Simulation summary

Sc2Ru3Sn (space group P-3m1) / DFT-LDA / calculated band-gap energy 0.00 eV
ordered ZrTeS0.25Se0.75 (space group Cm) / rVV10 / calculated band-gap energy 0.00 eV
ScSbNi2O6 (space group R3) / GW (G0W0 from r2SCAN) (remark: not the ground state) / calculated band-gap energy 4.04 eV
Cs3CuF6 (space group P-1), at a pressure of 4 GPa / HSE06 hybrid DFT / calculated band-gap energy 3.94 eV
ordered Mg0.75Zn0.25Te (space group R-3m) / HSE06 hybrid DFT / calculated band-gap energy 0.26 eV
alpha-CaF2, (110) in-plane biaxial strain of +1% / revPBE0 / calculated band-gap energy 10.37 eV [experimental value: unstrained CaF2 (fluorite, Fm-3m): band gap 12.11 eV (298 K)]
ordered CsYS1.5Te0.5 (space group P3m1), (0001) in-plane biaxial strain of -4.5% / HSE06 hybrid DFT / calculated band-gap energy 1.04 eV
MgLu2HfO6 (space group R-3) / HISS / calculated band-gap energy 6.89 eV
ZrRh2 (space group Fd-3m) / HSE12s / calculated band-gap energy 0.00 eV
Sn4S5 (space group I4/m), (110) in-plane biaxial strain of +2.4% / DFT-LDA / calculated band-gap energy 0.00 eV
PdCu4 (space group I4/m), uniaxial [001] strain of +1.5% / DFT (PBEsol) / calculated band-gap energy 0.00 eV
InAl2P3 (space group I-4m2), (001) in-plane biaxial strain of +2% / DD-PBE0 / calculated band-gap energy 2.19 eV
LaTaNbIr2 (space group F222) / HSE06 hybrid DFT / calculated band-gap energy 0.00 eV
SbN9 (space group R-3) / ωB97X / calculated band-gap energy 8.13 eV
CaCuO2 (space group C2/m), cell parameters taken from CaAuO2 / vdW-DF2 / calculated band-gap energy 0.23 eV [experimental value: unstrained CaCuO2 (P4/mmm): band gap 1.5 eV]
InTe (space group R3m) / r2SCAN+D3(BJ) / calculated band-gap energy 0.75 eV [experimental value: InTe (tetragonal TlSe-type, I4/mcm): band gap 0.4 eV (77 K, scanning tunnelling spectroscopy)]
CuAgSb (space group P4/nmm) / r2SCAN meta-GGA / calculated band-gap energy 0.00 eV
Bi2Se3 (space group P21/m), (100) in-plane biaxial strain of -1.5% / HSE06 hybrid DFT / calculated band-gap energy 1.56 eV [experimental value: unstrained Bi2Se3 (rhombohedral, R-3m): band gap 0.3 eV (single crystal)]
BaCa2Zn3O3S3 (space group R3) / GW (G0W0 from HSE06) / calculated band-gap energy 4.50 eV
La4Au2Zn3Ag3 (space group Fmm2) / rMS-RPBEl / calculated band-gap energy 0.00 eV
ordered Si0.75Ge0.25S1.5Se0.5 (space group P1) / DFT-LDA / calculated band-gap energy 1.84 eV
Cu5ZnAl2 (space group Cmmm) / HSE06 hybrid DFT / calculated band-gap energy 0.00 eV
InAl2AsSb2 (space group P3m1) / HSE06 hybrid DFT / calculated band-gap energy 0.42 eV
10H-ZnS, (11-20) in-plane biaxial strain of +1.5% / DD-r2SCANH / calculated band-gap energy 3.78 eV [experimental value: unstrained ZnS (phase not stated): band gap 3.54 eV (298 K)]
Pd5AgS (space group P4/mmm) / HSE06 hybrid DFT / calculated band-gap energy 0.00 eV
Zr2RuHg (space group P4/mmm), cell parameters taken from Zr2RuZn / HSE06 hybrid DFT / calculated band-gap energy 0.00 eV
Ba2SrNSb (space group P4/mmm) / HISS+SOC / calculated band-gap energy 0.59 eV
CaC2N2Se2 (space group C2/c) / M08-SO / calculated band-gap energy 6.26 eV
AgAlSiO4 (space group I-4) / r2SCAN+rVV10 / calculated band-gap energy 2.60 eV
MgInCl3 (space group Pm-3m) / HISS / calculated band-gap energy 4.61 eV
ordered SrS0.5Se0.5 (space group P4/mmm) / WC / calculated band-gap energy 2.24 eV
MoO3-II (space group P21/m), +1.5% uniaxial strain along [001] / HISS+SOC / calculated band-gap energy 3.86 eV [experimental value: unstrained MoO3 (orthorhombic alpha-MoO3, Pnma): band gap 3.2 eV]